Calculations on MgS [R3m] with AM05 yield a calculated VBM–CBM gap of 3.39 eV.

With LDA, we obtain for Bi2ZrO5 [Cmc2_1] a calculated VBM–CBM gap of 2.50 eV.

With PBEsol, we obtain for wolframite indium orthoniobate (at 2 GPa) a calculated VBM–CBM gap of 3.28 eV.

Calculations on zinc-blende beryllium monoxide with HSE06 yield a calculated VBM–CBM gap of 8.67 eV. Experiment gives BeO (wurtzite, P63mc) a band gap of 10.6 eV.

Calculations on Ge5SSe2Te2 [R3m] with HSE06 yield a calculated VBM–CBM gap of 0.37 eV.

Calculations on KBr2 [C2/m] ((100) biaxial strain, ε = +1.5%) with TASK yield a calculated VBM–CBM gap of 2.98 eV.

Calculations on AgI (silver monoiodide) [Cmme] with HSE06+D3(BJ) yield a calculated VBM–CBM gap of 3.07 eV. When AgI (phase not stated) is measured, the band gap is 2.82 eV.

With RS-DDH, we obtain for half-Heusler TiPtGe [F-43m] (ε_biax = +1.6% in the (001) plane, all other strains zero) a calculated VBM–CBM gap of 1.18 eV.